Simulation summary

When Sn2SiSSe5 in P3m1 is calculated with CAM-B3LYP, the calculated band gap is 3.54 eV.
When the hafnium zirconium tin arsenide HfZrSn2As2 in Ima2 is calculated with DFT (PBEsol), the density of states within about 0.4 eV of the Fermi level is 0.432 states/eV per atom and the energy relative to the P4mm order is -0.702 meV/atom.
When HgCuBrI in P3m1 is calculated with r2SCAN meta-GGA, the density of states within about 0.2 eV of the Fermi level is 0.945 states/eV per atom and the mean Fermi velocity is 1.982 10⁵ m/s.
When a two-dimensional crystal of Sn2GeSe6 is calculated with r2SCAN meta-GGA, the ionization energy is 6.17 eV.
When MnAu2Al in Pmmm (on the lattice of MnAu2Ga) is calculated with HSE06 hybrid DFT, the calculated band gap is 0.00 eV.
We ran mBEEF on the rhodium aluminum silicide Rh2Al2Si in P-3m1 (cell parameters taken from Co2Al2Si) and found that its density of states within about 0.2 eV of the Fermi level is 0.322 states/eV per atom.
We ran HSE06 hybrid DFT on Li2Ga2SiS6 in Cc and found that its volume is 20.8 Å³/atom.
When In2Al4As3P3 in P3m1 (+1.5% (0001) biaxial strain) is calculated with DFT (PBEsol), the hole mass (harmonic mean over directions) is 0.237 m_e, the energy relative to the unstrained cell is 4.844 meV/atom and the mean in-plane stress, positive in tension is 2.200 GPa.
When CaTiN2 in Pmmn is calculated with GLLB-SC, the calculated band gap is 1.93 eV.
We ran PET-OMAD-S (machine-learned potential) on In3Ga2BN6 in P3m1 and found that its lowest optical phonon at the zone centre (negative if imaginary) is -140.5 cm⁻¹.
When C7H3ClN2O2 in P-1 is calculated with DD-RSH-CAM, the calculated smallest direct gap is 5.837 eV.
We ran SevenNet-l3i5 (machine-learned potential) on the niobium ruthenium oxide NbRu3O8 in C2/m and found that its shear modulus (Hill average) is 64.56 GPa, its Young's modulus (Hill average) is 178.2 GPa, its Poisson's ratio (Hill average) is 0.380, its longitudinal speed of sound in a polycrystal is 7.179 km/s, its transverse speed of sound in a polycrystal is 3.157 km/s and its elastic Debye temperature is 474.3 K.
We ran DFT (PBEsol) on the Np-Co compound NpCo2 in Fd-3m and found that its density is 15.09 g/cm³, its mean distance to the nearest neighbour is 2.537 Å, its lattice constant a is 6.786 Å and its mean distance from the Co site to its 6 nearest neighbours is 2.399 Å. Measurements on it find a = 7.043 Å (powder diffraction).
We ran r2SCAN-L on the Nb-Au compound NbAu4 in I4/m and found that its density of states within about 0.2 eV of the Fermi level is 0.964 states/eV per atom.
We ran r2SCAN meta-GGA on the Co-In compound CoIn3 in P42/mnm (+2.25% [110] uniaxial strain) and found that its mean transverse strain is -0.626 %.
We ran r2SCAN meta-GGA on Ag2Sn3SiAs6 in P1 and found that its volume is 26.3 Å³/atom.